Calculated properties

| compound | symmetry | case | theory | remark | result | experiment |
|---|---|---|---|---|---|---|
| GaAlAs<sub>2</sub> | Cm | neutral arsenic vacancy (site 1 of 8), 32-atom supercell, referenced to the pure elements | DFT-PBE | doubtful: it includes the strain energy of another functional's geometry | formation energy 2.89 eV | - |
| fluorite-type CoSi<sub>2</sub> | Fm-3m | zinc substitutional on cobalt, site fraction 1/8 | DFT-PBE | - | density of states within about 0.4 eV of the Fermi level 0.263 states/eV per atom | - |
| Hf<sub>2</sub>TiS<sub>3</sub>Se<sub>3</sub> | P3m1 | - | DFT-PBEsol | - | calculated gap between filled and empty levels 0.000 eV | - |
| (0 0 1)-oriented Pd<sub>2</sub>Ni<sub>3</sub> surface | Immm | thickness t = 20.3 Å | DFT-PBE | - | surface energy 1.56 J/m2 | - |
| TiPtSe<sub>4</sub> | P-3m1 | neutral selenium vacancy (site 1 of 4), 36 atoms/cell | PBE+D3(BJ) | - | mean outward shift of the defect site's first shell of neighbours 0.329 Å; largest shift of a host atom 0.369 Å | - |
| SnGeSSe | - | sheet | DFT-HSE06 | doubtful: it includes the strain energy of another functional's geometry | energy of mixing from Sn2SSe and Ge2SSe as such sheets -8.089 meV/atom | - |
| K<sub>2</sub>TaNbO<sub>6</sub> | Fm-3m | calcium substitutional on potassium, site fraction 1/8 | DFT-r2SCAN | - | lattice constant a 7.989 Å; change in volume per atom -0.125 % | - |
| (1 1 0)-oriented RuRhAgAl surface | F-43m | thickness t = 6.6 Å | DFT-r2SCAN | - | work function 4.77 eV | - |
| (10-10)-oriented Au<sub>2</sub>CuSn<sub>3</sub> surface | P-3m1 | thickness t = 3.7 Å | DFT-PBEsol | - | mean distance to the nearest neighbour 2.647 Å; distance between the film's outermost nuclei 2.215 Å; shortest distance between two atoms 2.586 Å | - |
| hcp Ru | P63/mmc | (10-10) surface, 14.0 Å film | DFT-r2SCAN | - | work function 4.78 eV | work function = 4.6 eV (single crystal, (10-10) face, recommended from several methods) |
| monoclinic GaTe | C2/m | sheet, 1 layer | r2SCAN+D3(BJ) | - | calculated band gap 1.47 eV | GaTe (C2/m): band gap = 1.67 eV (nanostructure, 4 layers, room-temperature photoluminescence peak) |
| (0 0 1)-oriented MnP-type PdGe surface | Pnma | thickness t = 9.3 Å | DFT-PBEsol | - | surface energy 1.49 J/m2 | - |
| NiPdSi | Amm2 | - | PET-OMat-S (machine-learned potential) | - | highest zone-centre vibration of the computed cell 395.6 cm⁻¹ | - |
| Fe3Si | Pm-3m | (111) surface, 6.2 Å film | DFT-PBE | - | work function 4.81 eV | - |
| SnGe<sub>3</sub>O<sub>8</sub> | P2/m | - | DFT-PBE | - | formation energy -1.55 eV/atom | - |
| In2PAs | R-3m | - | DFT (LDA) | doubtful: it includes the strain energy of another functional's geometry | formation energy -0.07 eV/atom | - |